F3 O4 P1 Sn3 [R3] by HLE17 => calculated widest gap in the density of states around E_F 4.821 eV, calculated E_LUMO − E_HOMO 4.821 eV; vs measured: band gap 4.31 eV (powder, 295 K, diffuse reflectance)
r-BN, N-site Si (SiN), 1 in every 32 substituted by DD-RSH-CAM (remark: doubtful) => calculated widest gap in the density of states around E_F 2.789 eV; vs measured: undoped BN (3-layer polytype, R3m): optical gap 5.95 eV (8 K, micro-photoluminescence)